Computed values

crystal	space group	functional	cell volume per atom [Å3/atom]	measured
ScAlN₂	#123	DFT-r2SCAN	10.1	-
HfSiO4	F-43m	DFT-PBE	23.4	HfSiO4 (I41/amd): volume 10.73 Å³/atom (diffraction)
Al6AsP2Sb3	Cm	DFT-r2SCAN	25.2	-
ZrTiSi₂	#31	DFT (LDA)	15.6	-
In₂PAs	#6	GFN1-xTB (tight binding)	27.3	-
NiAs-type AlAs	#194	PET-OMat-S (machine-learned potential)	18.7	AlAs (F-43m): volume 22.67 Å³/atom (diffraction)
TaNb₂N₃	#38	DFT-PBEsol	10.6	-
Mg₂Ir₅NiB₂	#127	PET-OMat-S (machine-learned potential)	12.9	-
TaNbO₅	#26	DFT (LDA)	16.7	-
Fe2P-type Pt₂Ge	-	PET-OMat-S (machine-learned potential)	15.9	-
Hf₂SnS₃Se₃	#8	PBE+D3(BJ)	23.5	-
W₄Mo	#166	PET-OMat-S (machine-learned potential)	16.1	-
MgSn2O3	Cmme	PBE+D3(BJ)	17.5	-
InGa₂Al₄PAs₆	#8	DFT-PBE	24.0	-
Ag₄SO	#215	DFT-PBEsol	20.8	-
LiH₂OCl	#63	DFT-PBE	11.5	volume 11.10 Å³/atom (diffraction)